First-principles data

Q: What does HSE06@PBE give for ordered Sn$_{0.5}$Si$_{0.5}$O$_2$ (P$\bar{4}$2$_1$m, no. 113)?
A: The theoretical E$_g$^dir is 3.966 eV.

Q: What does PBE give for W$_3$In (Fm$\bar{3}$m, no. 225) (remark: doubtful: the cell and its end members may not have kept one structure)?
A: The mixing energy relative to W and In in the Im$\bar{3}$m structure is 593.5 meV per atom.

Task: estimate the HSEsol result for ordered Sn$_{0.5}$Ge$_{0.5}$O (P4/nmm, no. 129).
Answer: theoretical largest energy gap near the Fermi level 1.223 eV and theoretical gap between the highest occupied and lowest unoccupied levels 1.223 eV

Task: estimate the PBEsol result for the ordered Mg$_{0.5}$Zn$_{0.5}$O (010) surface (Pmc2$_1$, no. 26) (5.6 Å film).
Answer: specific surface energy 1.25 J m⁻²

Task: estimate the HSE06@PBE result for the ordered MgSn$_{0.5}$Si$_{0.5}$N$_2$ (100) surface (I$\bar{4}$, no. 82) (11.8 Å film).
Answer: theoretical bandgap energy 0.61 eV

Q: What does PBE give for an oxygen substitutional on nitrogen (next to 4 Ga) in ordered In$_{0.5}$Ga$_{0.5}$N (R3m, no. 160) (25% O)?
A: The lattice parameter a is 3.461 angstrom, the unit-cell parameter c is 33.56 angstrom, the average nearest-neighbor distance at the 4-coordinate dopant site is 2.090 angstrom and the ΔV$_{atom}$/V$_{atom}$ is 4.271 %.

Task: estimate the r2SCAN+SOC result for WMoN2 (P3m1).
Answer: DOS within ~0.4 eV of E$_F$ 0.639 states/eV per atom

Task: estimate the LDA result for B27 TiSi.
Answer: lattice parameter a 6.402 angstrom, unit-cell parameter b 3.590 angstrom, unit-cell parameter c 4.924 angstrom, ρ 4.457 g/cc, nearest-neighbor distance averaged over all atoms 2.448 angstrom and minimum atomic pair distance r$_{min}$ 2.374 angstrom
As measured, TiSi (Pnma) has a = 6.55, b = 3.64, c = 4.99 Å (published cell of synthetic TiSi, on the paper's own axes) and a density of 4.32 g/cm³ (X-ray).

Q: What does PBEsol give for a tantalum substitutional on tellurium in Cu$_2$Na$_2$TeO$_6$ (C2/m, no. 12) (1 in 4) (remark: doubtful)?
A: The ΔE$_{sub}$ is -5.03 eV.

Task: estimate the PET-MAD-S 1.6 (machine-learned potential) result for ordered CdAl$_2$Se$_{3.5}$S$_{0.5}$ (R3m, no. 160).
Answer: ΔE$_f$ -0.95 eV per atom

Task: estimate the MEAM (force field) result for Co (Fm$\bar{3}$m, no. 225).
Answer: arithmetic mean of the Voigt and Reuss shear moduli 88.49 GPa, E$_{VRH}$ 230.6 GPa, c$_{11}$ 279.9 GPa, c$_{12}$ 152.3 GPa, c$_{44}$ 110.2 GPa and Poisson's ratio from the Hill-averaged bulk and shear moduli 0.303
Measurements on it find a Young's modulus of 199.7 GPa (β (fcc), 298 K), a C11 of 225 GPa (298 K), a C12 of 160 GPa (298 K), a C44 of 92 GPa (298 K) and a Poisson's ratio of 0.337 (β (fcc), 298 K). Measurements on Co (hcp, P63/mmc) find a shear modulus of 75.8 GPa.

Task: estimate the LDA result for ordered Cd$_{0.5}$Zn$_{0.5}$Cl$_2$ (P2/m, no. 10).
Answer: electron band mass 0.34 m0

Task: estimate the PET-OMat-S (machine-learned potential) result for the (001) surface of TiRuSi (Pnma) (3.6 Å film).
Answer: specific surface energy 2.16 J m⁻²

Task: estimate the PBE result for the TiHf$_2$CN$_2$ (010) surface (Imm2, no. 44) (9.0 Å film).
Answer: nearest-neighbor distance averaged over all atoms 2.153 angstrom, film thickness t from the outermost nuclear positions 6.835 angstrom and minimum atomic pair distance r$_{min}$ 2.035 angstrom

Task: estimate the PBEsol result for a (001)-oriented surface of hübnerite (manganese(II) tungstate) (7.5-Å-thick slab).
Answer: VBM depth below vacuum 5.26 eV

Q: What does MEAM (force field) give for the B2 MnNi (110) surface (8.1 Å film)?
A: The specific surface energy is 1.19 J m⁻².

Q: What does PBEsol give for In substituting for Si (next to 6 Ni and 3 Pd) in Pd3Ni3GeSi2 (P-6) (16.7% In)?
A: The lattice parameter a is 6.143 angstrom, the unit-cell parameter c is 3.579 angstrom, the average nearest-neighbor distance at the 9-coordinate dopant site is 2.534 angstrom and the ΔV$_{atom}$/V$_{atom}$ is 3.139 %.

Q: What does PBE+D3(BJ) give for a 2D form of WCTe (Cmc2$_1$, no. 36) (3 layers)?
A: The nearest-neighbor distance averaged over all atoms is 2.288 angstrom, the z$_{max}$ − z$_{min}$ of the atomic positions is 20.99 angstrom and the average layer-to-layer distance is 7.435 angstrom.

Task: estimate the r2SCAN result for ordered Sn$_{0.125}$Si$_{0.375}$Ge$_{0.5}$ (I$\bar{4}$2m, no. 121).
Answer: atomic volume 22.9 Å³/atom

Task: estimate the PBEsol result for the L10 PdNi (110) surface (P4/mmm, no. 123) (5.7 Å film).
Answer: nearest-neighbor distance averaged over all atoms 2.535 angstrom, film thickness t from the outermost nuclear positions 3.824 angstrom and minimum atomic pair distance r$_{min}$ 2.486 angstrom

Q: What does PBEsol give for GaScO$_3$ (R$\bar{3}$, no. 148)?
A: The maximum phonon frequency at Γ (simulation cell) is 657.8 cm⁻¹.

Task: estimate the PBEsol result for normal spinel Al$_2$MgO$_4$.
Answer: ΔE$_f$ -3.02 eV per atom
Experiment gives it a formation enthalpy of -2299 kJ/mol (298 K, NIST-JANAF thermochemical tables).

Q: What does revPBE give for MoTiLiNaO$_6$ (R3, no. 146) (remark: doubtful: it includes the strain energy of another functional's geometry)?
A: The mixing energy relative to Li$_2$TiMoO$_6$ and Na$_2$TiMoO$_6$ in the R3 structure is 12.03 meV per atom.

Task: estimate the rSCAN result for marcasite FeTe2 (Pnnm).
Answer: theoretical E$_g$^dir 0.859 eV

Q: What does HSE06@PBE give for the GaN (10$\bar{1}$0) surface (11.2 Å film)?
A: The theoretical E$_g$^dir is 2.656 eV.
Measurements on bulk GaN (P63mc) find a band gap of 3.4 eV (bulk).

Q: What does HSE06@PBE give for the monoclinic HfO$_2$ (001) surface (P2$_1$/c, no. 14) (5.2 Å film)?
A: The theoretical bandgap energy is 6.16 eV.
In experiments on bulk HfO2 (monoclinic, P21/c), the band gap is 5.8 eV.

Q: What does PBE give for the (101) surface of EuCo2Si2 (I4/mmm) (10.9 Å film)?
A: The nearest-neighbor distance averaged over all atoms is 2.377 angstrom, the film thickness t from the outermost nuclear positions is 10.03 angstrom and the minimum atomic pair distance r$_{min}$ is 2.151 angstrom.

Q: What does MACE-MPA-0 (machine-learned potential) give for the (11-20) surface of PbGeCSi (P3m1) (7.6 Å film)?
A: The specific surface energy is 0.69 J m⁻².

Q: What does PBE give for a neutral F interstitial in Mg4PbP2As2 (P4/mmm) (36-atom cell) (remark: doubtful)?
A: The DOS within ~0.4 eV of E$_F$ is 0.510 states/eV per atom.

Task: estimate the PW91 result for the NiRuSi$_2$ (001) surface (P2$_1$, no. 4) (9.1 Å film).
Answer: work function 4.45 eV

Task: estimate the WC result for the zinc-blende BeS (110) surface (10.3 Å film).
Answer: electron affinity χ 1.99 eV

Q: What does PBE+D3(BJ) give for a niobium substitutional on hafnium in SnHfS$_4$ (P2/m, no. 10) (under +1.5% of biaxial strain in the (100) plane ({0001} on the underlying hexagonal axes), 1 in 4)?
A: The ΔE$_{sub}$ is 1.77 eV.